First-principles data

HSEsol predicts that barium zinc oxide (P3$_1$21, No. 152) has a calculated minimum direct band gap of 4.02 eV, a calculated band gap in the presence of spin-orbit coupling of 4.00 eV, a crystallographic density D$_x$ of 5.98 g/cm^3 and a decomposition energy ΔE$_d$ (compound minus competing phases) of -12 meV/atom.
Measurements on CuScO2 (3-layer polytype, R-3m) find an optical gap of 3.88 eV (powder, UV-vis absorption spectra). HSEsol predicts that 2H-CuScO2 (P63/mmc) has a calculated minimum direct band gap of 3.71 eV, a crystallographic density D$_x$ of 4.68 g/cm^3 and a decomposition energy ΔE$_d$ (compound minus competing phases) of -8 meV/atom.
HSE06 hybrid DFT gives 1T-ZrS2 (P-3m1) a calculated minimum direct band gap of 2.39 eV.
HSE06 hybrid DFT gives Ba2InO3F (P4/nmm) a calculated minimum direct band gap of 4.44 eV.
Measurements on Ca(BrO3)2(H2O) (phase not stated) find a density of 3.329 g/cm³ (298 K). r2SCAN0 predicts that Ca(BrO$_3$)$_2$·H$_2$O (P2$_1$/c, No. 14) has a calculated minimum direct band gap of 7.36 eV, a crystallographic density D$_x$ of 3.41 g/cm^3 and a decomposition energy ΔE$_d$ (compound minus competing phases) of 145 meV/atom.
HSE06 hybrid DFT predicts that delta-gadolinium disilicate (Pnma, No. 62) has a calculated minimum direct band gap of 6.87 eV and a calculated band gap in the presence of spin-orbit coupling of 6.74 eV.
HSE06 hybrid DFT gives Gd$_2$ZrO$_5$ (P2$_1$/c, No. 14) a calculated minimum direct band gap of 5.48 eV.
HSE06 hybrid DFT predicts that half-Heusler TiPdSn has a calculated minimum direct band gap of 1.68 eV, a calculated band gap in the presence of spin-orbit coupling of 0.72 eV, a crystallographic density D$_x$ of 7.81 g/cm^3 and a decomposition energy ΔE$_d$ (compound minus competing phases) of -64 meV/atom.
HSE06 hybrid DFT gives silicon monoselenide (Pmna, No. 53) a calculated minimum direct band gap of 1.10 eV.
HSE06 hybrid DFT predicts that selenium(VI) fluoride (R$\bar{3}$, No. 148) has a calculated minimum direct band gap of 7.19 eV.
HSE06 hybrid DFT gives CaTiGeO5 (C2/c) a calculated minimum direct band gap of 4.60 eV, a crystallographic density D$_x$ of 4.12 g/cm^3 and a decomposition energy ΔE$_d$ (compound minus competing phases) of -21 meV/atom.
Experimentally, MgTi2O5 (Cmcm) has a band gap of 3.4 eV (pseudobrookite) and a density of 3.58 g/cm³. HSE06+D3 predicts that karrooite (magnesium dititanate) (Cmcm, No. 63) has a calculated minimum direct band gap of 4.63 eV, a crystallographic density D$_x$ of 3.77 g/cm^3 and a decomposition energy ΔE$_d$ (compound minus competing phases) of 11 meV/atom.
HSE06 hybrid DFT gives Pr2O2Se (P-3m1) (remark: 4f levels left out) a calculated minimum direct band gap of 3.67 eV and a calculated band gap in the presence of spin-orbit coupling of 3.00 eV.
HSE06 hybrid DFT predicts that PbGa$_4$O$_8$ (C2/m, No. 12) has a calculated minimum direct band gap of 3.18 eV, a crystallographic density D$_x$ of 6.58 g/cm^3 and a decomposition energy ΔE$_d$ (compound minus competing phases) of 21 meV/atom.
When Cu2SiS3 (Cc) is measured, the band gap is 2.56 eV (powder). HSE06 hybrid DFT gives Cu2SiS3 (Cmc21) a calculated minimum direct band gap of 2.64 eV.
HSE06 hybrid DFT predicts that Th3PN3 (R-3) has a calculated minimum direct band gap of 1.25 eV.